Mn2Co4AlSn (space group R-3m); optPBE-vdW; volume 12.6 Å³/atom
TiCo2Al (space group P4/mmm); LDA (remark: doubtful: it includes the strain energy of another functional's geometry); energy of formation -0.57 eV/atom; vs expt.: TiCo2Al (Fm-3m): formation enthalpy = -220 kJ/mol (powder, 298 K, high-temperature direct synthesis calorimetry)